Compound	Space group	System	Functional	Atomic volume [Å³ per atom]	expt.
AgCuSe	Cmcm, no. 63	-	GGA-PBEsol	19.2	AgCuSe (Pmmn): volume 17.57 Å³/atom (diffraction)
Nd2CuO4-type La2PdO4	-	at 4 GPa	PET-OMat-S (machine-learned potential)	14.6	La2PdO4 (I4/mmm) at ambient pressure: volume 14.82 Å³/atom (diffraction)
TiWN2	P-6m2, no. 187	at 2 GPa	PET-OMAD-S (machine-learned potential)	9.5	-
Mg2AgCd	Fm-3m	-1% uniaxial strain along [111]	GGA-PBEsol	18.7	-
InGa4P3As2	R3m, no. 160	-2% biaxial strain in the (10-10) plane	GFN1-xTB (tight binding)	22.8	-
NiAgCu2	R3m	+2% uniaxial strain along [0001]	MACE-MPA-0 (machine-learned potential)	13.5	-
Heusler LuCu2In	Fm-3m, no. 225	at 5 GPa	GGA-PBEsol	16.1	LuCu2In (Fm-3m) at ambient pressure: volume 17.24 Å³/atom (diffraction)
PtNiAl2	P21, no. 4	-0.8% biaxial strain in the (010) plane	SCAN	12.9	-
CuTlAl	Fmmm	-	LDA	18.8	-
Mg3ZnS4	Pm-3m, no. 221	-	RPBE	18.0	-
La7Ni3	P63mc, no. 186	-1% biaxial strain in the (10-10) plane	MACE-MPA-0 (machine-learned potential)	28.3	unstrained La7Ni3 (P63mc): volume 28.83 Å³/atom (diffraction)
SiC	Pmm2, no. 25	-	SevenNet-l3i5 (machine-learned potential)	11.1	SiC (R3m): volume 10.36 Å³/atom (diffraction)
Pb2SbI	P3m1, no. 156	-	GGA-PBEsol	41.4	-
VTaO4	R-3m, no. 166	-	GGA-PBE	10.0	-
Pb6SSe2Te3	C2/m, no. 12	+3.6% biaxial strain in the (001) plane	PET-OMAD-S (machine-learned potential)	31.1	-
CoSi	Fm-3m, no. 225	-	GGA-PBE	12.6	-
Sn2GeSi	P-4m2, no. 115	-0.5% uniaxial strain along [110]	GGA-PBEsol	27.7	-
TaNbO5	Pm, no. 6	-1.2% biaxial strain in the (001) plane	GGA-PBEsol	13.5	-
K4Na4SiGe3As8	C2	-	GGA-PBE	28.9	-
Ti3Fe5	Im-3m, no. 229	-	GGA-PBEsol	12.0	-
PtSn4	Ccce	+1.5% biaxial strain in the (001) plane	LDA	23.4	unstrained PtSn4 (Ccce): volume 23.39 Å³/atom (diffraction)
Mg2CdZnO4	P3m1	+2.4% biaxial strain in the (11-20) plane	LDA	12.8	-
Ti2CoCu	P4/mmm, no. 123	-	EAM (force field)	14.4	-
Na6GeS	P-6m2, no. 187	-	GGA-PBEsol	25.2	-